First-principles data

Compound & Space group & Case & experiment & Method & Remark & Result \\
\hline
NbCuAu3As2 & P-6 & no spin & - & r2SCAN+rVV10 & - & volume 17.7 Å³ per atom \\
CaCoSi & P4/nmm & - & - & r2SCAN & - & bulk modulus 65 GPa \\
Ca3Co2O5Br2 & Imm2 & - & - & r2SCAN+U+rVV10 & - & volume 15.3 Å³ per atom \\
Co8Ni3Pt5 & P4/mmm & (112) surface plane & - & r2SCAN & - & work function 4.74 eV \\
Mo4RuB4 & C2/m & - & - & r2SCAN & - & density 9.09 g/cm³; cohesive energy 6.39 eV/atom; states at Fermi level 0.50 per eV per atom \\
V2SF4 & P4/nmm & - & - & r2SCAN & - & largest atomic moment 1.47 μB; magnetisation 0.00 T; lead of parallel spins over the best other order -8 meV per magnetic atom \\
TiRuTeO7 & Pmn21 & - & - & r2SCAN+rVV10 & - & magnetic moment 0.00 μB per atom \\
mercury(II) fluoride (HgF2) & Fm-3m & - & - & HSE06 & - & calculated band gap 2.90 eV \\
KV3Si6O17 & Cc & - & - & r2SCAN+U+rVV10 & - & density 2.41 g/cm³; energy above competing phases 42 meV/atom \\
BaWC2 & Cmce & - & - & r2SCAN+rVV10 & - & volume 19.8 Å³ per atom \\
Sc3NiC4 & Immm & (112) surface plane, no spin & - & r2SCAN & - & work function 3.38 eV \\
Tl2RaGeTe4 & I-42m & - & - & r2SCAN & - & magnetic moment 0.00 μB per atom \\
BiSnCl5 & P21/c & - & - & r2SCAN+rVV10 & - & magnetic moment 0.00 μB per atom \\
LuCoC & P21/c & - & - & PBEsol & - & density 10.64 g/cm³; energy above competing phases 54 meV/atom; states at Fermi level 0.70 per eV per atom \\
crocoite (lead chromate) & - & - & volume 14.62 Å³/atom (diffraction) & r2SCAN+rVV10 & - & volume 14.2 Å³ per atom \\
Ti2NiGe2 & C2/m & - & - & r2SCAN & - & volume 14.8 Å³ per atom \\
ordered Mg0.125Hg0.5Zn0.375S & P-4 & light: 638, lifetime: 1, gap: HSE06, bands: semilocal & - & a photovoltaic cell's simulation (drift-diffusion, with HSE06's gap and AMSET on r2SCAN's bands) & - & cell efficiency under the laser at 638 nm 51.8 %; open-circuit voltage under the laser at 638 nm 1.39 V; short-circuit current per watt under the laser at 638 nm 452 mA/W; fill factor under the laser at 638 nm 83 % \\
TiNb2Mn4Zn & P4/mmm & - & - & r2SCAN & - & density 7.16 g/cm³; cohesive energy 4.03 eV/atom; states at Fermi level 0.502 per eV per atom \\
Ba2BeO3 & P-1 & - & - & r2SCAN & - & volume 15.6 Å³ per atom \\
NbFe12Co3Be32 & I-4m2 & - & - & r2SCAN & - & shear modulus 149 GPa; Young's modulus 338 GPa \\
rutile-type iridium dioxide & - & plane: (0 0 1), along: 1 0 0 & - & PBEsol & - & ideal shear strength 35.3 GPa; shear strain at the peak stress 35 % \\
Sr2Al2TiO7 & P-421m & - & - & HSE06 & - & calculated band gap 5.50 eV \\
nickel dichloride (NiCl2) & Fd-3m & - & NiCl2 (R-3m): volume 20.31 Å³/atom (diffraction) & r2SCAN+U+rVV10 & - & volume 19.8 Å³ per atom \\
Bi2VTe5 & R-3m & - & - & r2SCAN+rVV10 & the magnetic order is undecided & largest atomic moment 1.98 μB; magnetisation 0.07 T; size of the spin polarisation at Fermi level 42 %; lead of parallel spins over the best other order 0.0 meV per magnetic atom \\
CoMnFeCrN4 & P4/nmm & - & - & r2SCAN & - & largest atomic moment 3.35 μB; magnetisation 0.68 T; size of the spin polarisation at Fermi level 11 %; lead of parallel spins over the best other order -84 meV per magnetic atom \\
FeIr3 & I4/mmm & (110) surface plane & - & r2SCAN & - & surface energy 2.81 J/m² \\
FeGe & Cmcm & - & - & r2SCAN & - & formation energy 0.12 eV per atom \\
TaB6 & P-3m1 & - & - & r2SCAN & - & volume 8.2 Å³ per atom \\
Zn3BN3 & P63/m & - & - & PET-MAD, harmonic, on a structure that the potential relaxed and DFT didn't & - & lowest optical phonon at Γ (negative if imaginary) by a learned potential 51 cm⁻¹; highest phonon at Γ without the LO shift by a learned potential 1158 cm⁻¹; lowest phonon among the waves that double the cell (negative if imaginary) by a learned potential 31 cm⁻¹; most imaginary phonon (negative, or 0 if there is none) by a learned potential 0 cm⁻¹; top of the phonon spectrum by a learned potential 1171 cm⁻¹; mean phonon frequency by a learned potential 450 cm⁻¹ \\
ZrNiPt & Pnma & - & - & r2SCAN & - & density 11.68 g/cm³; energy above competing phases 124 meV/atom; cohesive energy 6.09 eV/atom; states at Fermi level 0.54 per eV per atom \\
ScFe & R-3m & - & - & r2SCAN & - & largest atomic moment 2.54 μB; magnetisation 0.57 T; size of the spin polarisation at Fermi level 32 %; lead of parallel spins over the best other order 28 meV per magnetic atom \\
CuMnS4 & P21/c & (010) surface plane & - & r2SCAN & - & surface energy 0.35 J/m² \\